DFT results

| formula | space group | case | experiment | method | result |
|---|---|---|---|---|---|
| clinopyroxene magnesium metagermanate | C2/c | +3.6% strain along [001], no Poisson relaxation | unstrained MgGeO3 (Pbca): optical gap 5.68 eV (polycrystal, 295 K, diffuse reflectance) | HSE06@PBE | calculated minimum direct band gap 4.425 eV |
| GaBNP | P3m1 | - | - | WC | heat of formation -0.44 eV atom⁻¹ |
| rocksalt lead sulfide | - | [001]–[110] shear strain: +2.4% | unstrained PbS (rocksalt, Fm-3m): smallest direct gap 0.41 eV (300 K, direct) | optB86b-vdW | calculated minimum direct band gap 0.353 eV |
| Cs₂SiCl₂F₄ | I4/mmm | biaxial ε_∥ = +0.5%, (110) plane | - | r2SCAN | CBM effective mass 0.51 mₑ |
| zirconium germanate | P4̄2₁m | - | - | PBE | calculated band-gap energy 2.34 eV |
| CdHgSeTe | Pmm2 | - | - | PBE+D3(BJ) | lowest zone-center optical phonon frequency (negative if imaginary) 16.81 1/cm |
| ordered Sc₀.₅Al₀.₅N | P4̄m2 | - | - | revTPSS | hole eff. mass (directional harmonic avg.) 1.915 mₑ |
| MnSnN2 | C2/m | +1.6% biaxial strain in the (010) plane | - | PBE | cell length a 5.632 angstrom; unit cell dimension b 3.205 angstrom; c 5.704 angstrom; volumetric mass density 6.876 g/cm^3; average nearest-neighbor distance 2.278 angstrom; distance from nitrogen to the closest atom in its first coordination shell 2.258 angstrom |
| Pt8Ge3Si5 | Pm | +1% biaxial strain in the (001) plane, other dimensions held | - | PBE | near-Fermi-level density of states (DOS, window half-width ≈ 0.4 eV) 0.278 states/eV per atom; E_strain 2.865 meV/atom; ⟨σ_∥⟩ (tension positive) 3.371 GPa |
| TaMoSTe₃ | P3m1 | uniaxial strain ∥ [11̄00]: -2.4% | - | optB88-vdW | cell volume per atom 25.3 Å³ per atom |
| In₂AlP₂As | Cm | - | - | PET-MAD-S 1.6+D3(BJ) (machine-learned potential) | cell volume per atom 24.3 Å³ per atom |
| Cr₃Fe₃Ir₂ | P6̄m2 | - | - | r2SCAN+rVV10 | near-Fermi-level density of states (DOS, window half-width ≈ 0.2 eV) 0.975 states/eV per atom |